Task: estimate the DFT (PBE) result for a neutral Cu-on-Zr antisite in Zr3Cu2Zn [Fd-3m] (24-atom cell).
Answer: density of states within about 0.4 eV of the Fermi level 0.962 states/eV per atom

When Co (Fm-3m) is measured, the Young's modulus is 199.7 GPa (β (fcc), 298 K), the C11 is 225 GPa (298 K) and the C12 is 160 GPa (298 K). When Co (ε, hexagonal, P63/mmc) is measured, the shear modulus is 76 GPa.
Task: estimate the optB88-vdW result for fcc cobalt.
Answer: density of states within about 0.4 eV of the Fermi level 1.187 states/eV per atom, spin polarisation near the Fermi level -62.50 %, shear modulus (Hill average) 96.14 GPa, Young's modulus (Hill average) 251.1 GPa, elastic constant C11 288.9 GPa and elastic constant C12 179.3 GPa

Q: What does DFT (PBE) give for rock salt tin monophosphide (remark: doubtful)?
A: The density of states within about 0.4 eV of the Fermi level is 0.344 states/eV per atom.

Q: What does MS2 give for O substituting for C in HfTiCSi [Pmn21] (12.5% O)?
A: The density of states within about 0.4 eV of the Fermi level is 0.436 states/eV per atom.